Calculated properties

Co₂FeMn in Imm2, +2.4% isotropic strain within the (001) plane | PET-OMat-S (machine-learned potential) | E_strained − E_unstrained 12.82 meV/atom | mean in-plane normal stress in the tension-positive convention 7.014 GPa
NaMnAs in P4/nmm, +2.25% shear strain between [110] and [001] | PBE | largest atomic spin magnetic moment 3.429 Bohr magnetons | E_strained − E_unstrained 0.712 meV/atom | shear stress τ 0.519 GPa; vs measured: unstrained NaMnAs (P4/nmm): ordered moment = 4.01 μB (powder, for Mn, 14 K, neutron diffraction)
orthorhombic LaScO3 in Pnma, +3% uniaxial strain along [100] | HSE06 | computed E_g 5.80 eV; vs measured: unstrained LaScO3 (Pnma): band gap = 6.0 eV (onset of optical conductivity)
Mn₂BaP₂ in I4/mmm | PBEsol | DOS near E_F (about ±0.2 eV) 0.638 states/eV per atom | spin polarization ratio near the Fermi energy -38.31 % | largest atomic spin magnetic moment 1.442 Bohr magnetons | directionally averaged bare plasma frequency 3.027 eV | intraband plasma frequency ω_p (E ∥ ab) 3.440 eV | ω_p ∥ c 1.954 eV; vs measured: Mn2BaP2 (ThCr2Si2-type tetragonal, I4/mmm): ordered moment = 4.2 μB (powder, for Mn, neutron diffraction)
Nb₂TaHfN₄ in P2/m, at 10 GPa | LDA | lattice constant a 5.310 Å | unit-cell parameter b 3.080 Å | c lattice constant 5.312 Å | density 12.20 g/cm^3 | avg. NN distance r_NN 2.158 Å | shortest N nearest-neighbour distance 2.144 Å
ScH2F in P4/mmm | optB88-vdW | directional harmonic mean hole mass ⟨1/m_h*⟩⁻¹ 0.671 m_e
InAlP2 in P-4m2, -0.8% biaxial strain in the (001) plane | GFN1-xTB (tight binding) | lowest zone-center optical phonon frequency (negative if imaginary) 65.10 cm⁻¹
ZnLi₂OSe in P4/mmm, +2.4% strain along the [100] axis, no transverse cell relaxation | MACE-MPA-0 (machine-learned potential) | lowest zone-center optical phonon frequency (negative if imaginary) -99.80 cm⁻¹
Ga₂In₃YN₆ in P3m1 | r²SCAN | directional harmonic mean hole mass ⟨1/m_h*⟩⁻¹ 1.202 m_e
WGeSi in I4mm, at 3 GPa | r2SCAN+SOC | computed E_g 0.00 eV
Zn4SiGe3N8 in P1 | PET-OMAD-S (machine-learned potential) | V/N 11.6 Å3/atom
β1-Cu3Al in Fm-3m | WC | DOS near E_F (about ±0.2 eV) 0.273 states/eV per atom | average electron speed at the Fermi level 11.69 10⁵ m/s
Ru₃Ta in R3̄m | PBEsol (remark: doubtful: it includes the strain energy of another functional's geometry) | E_f -0.16 eV per atom
In₇P₅As₂ in R3m, +2.4% axial strain in the [0001] direction | GFN1-xTB (tight binding) | E_strained − E_unstrained 3.740 meV/atom | axial stress under uniaxial loading (tensile positive) 1.886 GPa
W₃Ti₃Sb₂ in R32 | PET-MAD-S 1.6 (machine-learned potential) | B_0 176 GPa
HfTiO₄ (hafnium titanate) in P4̄2₁m | MACE-MPA-0 (machine-learned potential) | E_f -3.42 eV per atom; vs measured: HfTiO4 (orthorhombic alpha-PbO2 type, disordered, Pbcn): formation enthalpy = -2034 kJ/mol (powder, 298 K, oxide-melt solution calorimetry with tabulated oxide enthalpies)